1. orthorhombic FrTlMnF5 [Pmmm]: DFT-PBEsol bulk elastic modulus 25 GPa
2. monoclinic LaAlTeSe [Pm]: DFT-r2SCAN calculated band-gap energy 0.56 eV
3. orthorhombic CdBe4S3Te2 [Imm2], +1.12% shear deformation between [001] and [100]: DFT-PBEsol calculated direct band gap 1.204 eV
4. V6GaN [R-3]: DFT-r2SCAN formation energy per atom -0.44 eV per atom
5. trigonal NbW2S4Se2 [P-3m1]: rMS-RPBEl (remark: doubtful: it includes the strain energy of another functional's geometry) formation energy per atom -0.47 eV per atom
6. tetragonal AuInGeSe4 [I-4]: PET-OMat-S (machine-learned potential) formation energy per atom -0.31 eV per atom
7. cubic HfS2 [Pa-3]: rev-vdW-DF2 formation energy per atom -1.48 eV per atom
8. hexagonal La2O2S, [1-100] axis strained uniaxially by -1%: DFT-r2SCAN mean ε_trans 0.315 %
9. cubic CaLaAuZn [F-43m]: SCAN+rVV10 atomic volume 24.5 Å³/atom
10. rhombohedral MgLa2GeO6 [R-3]: DFT (LDA) conduction-band effective mass 1.67 m₀
11. orthorhombic AgAlSe2 [Pna21]: DFT-PBEsol atomic volume 24.1 Å³/atom; vs lab value: AgAlSe2 (I-42d): volume = 23.83 Å³/atom (diffraction)
12. rhombohedral MgGa2HfO6 [R3], [0001] axis strained uniaxially by +1.5%: DFT-HSE06 mean ε_trans -0.320 %